Calculated properties

## cementite (triiron carbide) [No. 62], -2% uniaxial strain parallel to [001]
PBE results
longest C bond length in the first coordination shell: 2.007 Å
average lateral strain: 0.643 %

## BeNaSb [No. 194], (0001) biaxial strain, ε = -0.8%
r2SCAN results
lowest zone-center optical phonon frequency (negative if imaginary): 49.99 1/cm

## gallium monoselenide, ultrathin sheet
PBEsol results
EA: 3.78 eV

## hawleyite (cadmium(II) sulfide)
PBEsol results
volume per atom: 24.8 Å³/atom
experiment: volume 24.81 Å³/atom (diffraction)

## Ba4InNbO8 [C2/m], at 12 GPa
MACE-MPA-0 (machine-learned potential) results
volume per atom: 15.7 Å³/atom

## indium(II) sulfide, ultrathin sheet
PBE+D2 results
calculated smallest direct gap: 1.786 eV

## zirconium disulphide, ultrathin sheet, +4.8% in-plane uniaxial strain perpendicular to the shortest lattice vector
PBEsol results
E(ε) − E(0): 19.29 meV per atom
2D uniaxial stress σ (positive in tension): 3.335 N/m

## Ti2ZrBa3O9 [No. 35]
r2SCAN results
remark: doubtful
hole effective mass (harmonic mean over directions): 1.343 m_e